Relaxed structures from a DFT study of Cd on Ti's site in PbTiO3 (P4mm)

They can include metastable forms and reference structures, such as a clean host or a free molecule. Learned potentials proposed many of the starting structures, and made any amorphous part.

A periodic cell (CdO36Pb12Ti11, charge -1, net moment 1 μB), relaxed in DD-RSH-CAM with forces of up to 0.12 eV/Å left:
60
Lattice="7.6846 -3.8423 4.4826 3.8423 7.6846 -4.4826 -3.8423 7.6846 4.4826" pbc="T T T"
Pb 3.843 7.719 -4.347
O 3.826 5.736 -2.844
Ti 5.766 5.767 -2.401
O 1.965 1.971 -0.685
O 1.929 5.816 -0.702
O 5.818 5.855 -0.683
O 1.924 9.594 -0.648
Pb 0.007 3.84 0.138
Pb 3.812 3.82 0.146
Pb 7.654 3.858 0.104
Pb 0.002 7.67 0.14
Pb -0.011 11.54 0.113
Pb 3.875 7.663 0.18
Pb 3.84 11.569 0.165
Pb 7.612 7.721 0.304
O 1.925 -0.152 1.504
O 4.02 1.936 1.53
O 1.941 4.019 1.547
O -0.178 1.941 1.551
O 7.677 1.902 1.647
O 9.547 3.845 1.641
O 7.648 5.802 1.646
O 1.919 7.69 1.636
O 0.008 9.609 1.642
O 1.946 11.512 1.612
O 5.784 -0.017 1.671
O 5.811 3.868 1.72
O -0.01 5.778 1.679
O 3.874 5.808 1.711
O 3.847 9.581 1.679
O 5.782 7.649 1.852
Ti 9.596 1.932 2.08
Ti 1.925 5.787 2.147
Ti 9.571 5.751 2.119
Ti 1.934 9.607 2.086
Cd 1.921 1.933 2.235
Ti 5.78 1.923 2.152
Ti 5.741 5.739 2.221
Ti 5.759 9.615 2.159
O 5.643 -1.854 3.839
O 1.971 9.611 3.786
O 5.707 1.911 3.872
O -1.827 5.652 3.872
O 1.923 5.731 3.861
O 5.758 5.699 3.939
O 5.704 9.62 3.889
O 2.119 1.71 4.363
Pb -0.005 7.733 4.602
Pb 3.828 7.702 4.61
Pb 3.846 3.823 4.71
O 5.691 0.028 6.124
O 0.019 5.711 6.097
O 5.749 7.682 6.12
O 1.916 3.843 6.212
O 5.769 3.839 6.188
O 3.837 5.743 6.188
O 3.871 1.95 6.338
Ti 1.903 5.786 6.62
Ti 5.767 5.778 6.575
Ti 5.783 1.918 6.652
